DFT results

With r2SCAN+rVV10, we obtain for α-Hg₃S₂Cl₂ (I2₁3) a volume of 25.5 Å³ per atom. Measurements on Hg3S2Cl2 (I213) find a volume of 25.52 Å³/atom (diffraction). With r2SCAN+U, we obtain for LiCrO2 (Pmmn) a volume of 8.7 Å³ per atom. Experimentally, LiCrO2 (R-3m) has a volume of 8.76 Å³/atom (diffraction). Calculations on Co2 Mn3 Sb3 Zn1 (Imm2) with r2SCAN meta-GGA yield a max. atomic moment of 3.91 Bohr magnetons, a net magnetization of 0.88 T, an absolute DOS spin polarization at E_F of 78 % and an energy gain of the FM state over the most stable alternative spin configuration of 114 meV per magnetic atom. Calculations on Na1 S2 Sb1 (Fdd2) with HSE06+D3 yield a heat of formation of -0.79 eV per atom. Calculations on Dy1 In3 Rh4 (P4/mmm) with r2SCAN meta-GGA yield a heat of formation of -0.68 eV per atom. Calculations on Co1 Fe1 Pt2 (Imm2) with r2SCAN+rVV10 yield a total magnetic moment per atom of 1.48 μB per atom. With r2SCAN meta-GGA, we obtain for Ga6 La1 Pd1 (P4/mmm) a bulk modulus of 87 GPa. With r2SCAN meta-GGA, we obtain for Co1 P1 V1 (Pnma) (spin-paired calculation) a computed energy gap of 0.00 eV. Calculations on Ba2 O6 Pa1 Sc1 (Fm-3m) with DFT (PBE) yield a heat of formation of -3.35 eV per atom. Calculations on Ba2 Br1 O7 Si2 V1 (P4bm) with r2SCAN+U yield a max. atomic moment of 1.52 Bohr magnetons, a net magnetization of 0.00 T and an energy gain of the FM state over the most stable alternative spin configuration of -4 meV per magnetic atom. With DFT-LDA, we obtain for HfOsP (Pnma) a total magnetic moment per atom of 0.00 μB per atom. With r2SCAN meta-GGA, we obtain for CsFe2(PO4)2 (I-4) a heat of formation of -2.14 eV per atom.